## BaV2O6·H2O (P212121)
r²SCAN+D4, Reuss's bound, as under hydrostatic pressure results
bulk modulus: 31 GPa

## K₂Cd(CN)₄ (Fd3̄m)
SCAN results
bulk modulus: 18 GPa

## rhombohedral Sb (R3̄m)
PBE, Reuss's bound, as under hydrostatic pressure results
bulk modulus: 31 GPa
experiment: bulk modulus = 36.9 GPa (piston displacement)

## PrAlO3 (R-3c)
r²SCAN+D3 results
bulk modulus: 210 GPa

## orthorhombic InVO₄
revPBE results
bulk modulus: 75 GPa
experiment: bulk modulus = 69 GPa (powder, synchrotron X-ray diffraction in a diamond-anvil cell)

## LaRu4P12 (Im-3)
B3LYP results
bulk modulus: 157 GPa
experiment: bulk modulus = 172 GPa (filled skutterudite)

## hauerite (MnS₂) (Pa3̄)
optB86b-vdW results
bulk modulus: 148 GPa
experiment: bulk modulus = 65.9 GPa (pyrite, powder, 300 K, synchrotron XRD in diamond anvil cell)

## wurtzite InN (P6₃mc)
MS2 results
bulk modulus: 136 GPa
experiment: bulk modulus = 125.5 GPa (wurtzite, X-ray diffraction)

## B2 TiNi (Pm3̄m)
vdW-DF-cx results
bulk modulus: 175 GPa
experiment: bulk modulus = 140 GPa (B2)

## Ca₃Fe₂Si₃O₁₂ garnet
optB86b-vdW results
bulk modulus: 145 GPa
experiment: bulk modulus = 158.8 GPa (andradite, 298 K)

## diopside (CaMgSi₂O₆)
revPBE results
bulk modulus: 88 GPa
experiment: bulk modulus = 114 GPa (diopside, 300 K)

## Mn₃Sn (P6₃/mmc)
r²SCAN+D4 results
bulk modulus: 73 GPa
experiment: bulk modulus = 64.5 GPa (hexagonal kagome, antiferromagnetic, single crystal, 300 K, resonant ultrasound spectroscopy)

## MgCu2 (Fd-3m)
PBEsol, Reuss's bound at 300 K, on the crystal relaxed again in that results
bulk modulus: 99 GPa
experiment: bulk modulus = 87.99 GPa (298 K, adiabatic)

## PdCrO₂ (R3̄m)
PBE+D3, Reuss's bound, as under hydrostatic pressure results
bulk modulus: 160 GPa

## HoMnO₃ (P6₃cm)
rVV10 results
bulk modulus: 159 GPa

## Ni (Fm3̄m)
AM05 results
bulk modulus: 230 GPa
experiment: bulk modulus = 186 GPa (fcc)

## spinel ZnGa2O4 (Fd-3m)
optB88-vdW results
bulk modulus: 176 GPa
experiment: bulk modulus = 233 GPa (spinel)

## YAG (Y3Al5O12) (Ia-3d)
rVV10 results
bulk modulus: 172 GPa
experiment: bulk modulus = 185 GPa (single crystal, 295 K, from measured single-crystal elastic constants)

## ZrSi2 (Cmcm)
vdW-DF3-opt2 results
bulk modulus: 129 GPa

## CuAs₂O₄ (P4₂/mbc)
vdW-DF-cx, Reuss's bound, as under hydrostatic pressure results
bulk modulus: 30 GPa

## brownmillerite-type Ca₂Fe₂O₅
revPBE+D3 results
bulk modulus: 122 GPa

## L12 Zr₃Al
PBE results
bulk modulus: 100 GPa

## rock-salt NbC (Fm3̄m)
revPBE+D3 results
bulk modulus: 324 GPa
experiment: bulk modulus = 296 GPa

## CsSCN (Pnma)
r2SCAN results
bulk modulus: 13 GPa
experiment: bulk modulus = 13.2 GPa (adiabatic)